* fcc copper: DFT-PBE shear modulus of a randomly oriented polycrystal 51.3 GPa, Young's modulus (isotropic average) 137 GPa, effective isotropic Poisson ratio 0.338, C11 177 GPa, C12 124 GPa, C13 124 GPa [measured: shear modulus = 48 GPa (fcc), Young's modulus = 117 GPa (bulk material), Poisson's ratio = 0.35 (fcc), C11 = 168 GPa (single crystal, 300 K), C12 = 121.4 GPa (single crystal, 300 K)]
* trirutile-type magnesium tantalate: r2SCAN+D3 heat of formation -3.15 eV atom⁻¹
* fluorite-type barium fluoride: rVV10 zone-center TO phonon frequency 189 cm^-1 [measured: zone-centre TO phonon = 193 cm⁻¹ (fluorite, 100 K)]
* hexagonal close-packed thulium: DFT-PBEsol cell volume per atom 28.7 Å³/atom [measured: volume = 30.27 Å³/atom (diffraction)]
* B1 calcium oxide: RPBE highest Γ phonon frequency (with NAC) 522 cm^-1, LO phonon frequency at Γ 522 cm^-1 [measured: zone-centre LO phonon = 577 cm⁻¹]
* Ba$_2$BiFeS$_5$ (Pnma): BLYP heat of formation -1.26 eV atom⁻¹
* CsErZnSe$_3$ (Cmcm): DFT-HSE06 unit cell dimension a 4.142 Å, cell parameter along the b axis 16.157 Å, c-axis length 10.905 Å [measured: a = 4.117, b = 15.816, c = 10.857 Å (153 K, diffraction, on the paper's own axes)]
* CsCl-type cesium iodide: r2SCAN+rVV10 highest Γ phonon frequency (with NAC) 92.2 cm^-1, LO phonon frequency at Γ 92.2 cm^-1 [measured: zone-centre LO phonon = 85 cm⁻¹ (CsCl type, infrared reflectivity oscillator fit)]